Calculated properties

Within r2SCAN+U, K2CuMnF6 in I4/mmm, #139 is found to have a volume of 13.9 Å³/atom.
Within r2SCAN+rVV10, CsMgCl3 in P63/mmc is found to have a volume of 27.4 Å³/atom.
Within PBE, BaAl2Ge2 in Pnma is found to have a volume of 24.5 Å³/atom. Experiment gives it a volume of 23.98 Å³/atom (diffraction).
Within PBE, elemental antimony in I-43d, #220 is found to have a volume of 28.2 Å³/atom. Measurements on Sb (R-3m) find a volume of 30.21 Å³/atom (299 K, diffraction).